PET-OMat-S (machine-learned potential) gives orthorhombic LaTh2Ir3Cd3 in Amm2, No. 38 a volume of 23.0 Å³/atom. r2SCAN+D4 predicts that monoclinic Cd8S4Se3Te in Pm, No. 6 has a volume of 27.5 Å³/atom. PET-OMAD-S (machine-learned potential) gives Ga7AsP3Sb3 in R3 a volume of 23.7 Å³/atom. PBE predicts that orthorhombic InGa3NAs3 in Pmm2, No. 25 has a volume of 21.5 Å³/atom. PBEsol predicts that trigonal CoCuSbAs in P3m1, No. 156 has a volume of 16.0 Å³/atom. LDA predicts that rhombohedral NaLiNb2O6 in R3, No. 146 has a volume of 11.0 Å³/atom. PET-OMat-S (machine-learned potential) gives orthorhombic YScInN3 in Imm2, No. 44 a volume of 13.1 Å³/atom. SevenNet-0 (machine-learned potential) predicts that monoclinic MgSiO3 in C2/m, No. 12 has a volume of 10.4 Å³/atom. As measured, MgSiO3 (Pbca) has a volume of 10.40 Å³/atom (diffraction). PET-OMat-S (machine-learned potential) predicts that Sc2AlN3 in P21/m has a volume of 10.5 Å³/atom. PBEsol gives fcc Th a volume of 30.4 Å³/atom. Measurements on Th (Fm-3m) find a volume of 32.86 Å³/atom (diffraction). PET-MAD-S 1.6 (machine-learned potential) gives tetragonal NiCuAl2 in P4/mmm, No. 123 a volume of 12.3 Å³/atom. SevenNet-l3i5 (machine-learned potential) predicts that monoclinic ZrSn2GeO8 in Pm, No. 6 has a volume of 12.1 Å³/atom. PBEsol gives rhombohedral Cs2CdS2O6 in R-3m, No. 166 a volume of 17.4 Å³/atom. MACE-MPA-0 (machine-learned potential) gives cubic Ba2TiNbO6 in Fm-3m, No. 225 a volume of 13.8 Å³/atom. r2SCAN+rVV10 gives 3R-MoS2 in R3m, No. 160 a volume of 18.0 Å³/atom. In the lab, MoS2 (R3m) shows a volume of 17.68 Å³/atom (diffraction). Stillinger-Weber (force field) predicts that monoclinic ZnCd2Hg3S3Te3 in Cm, No. 8 has a volume of 28.3 Å³/atom.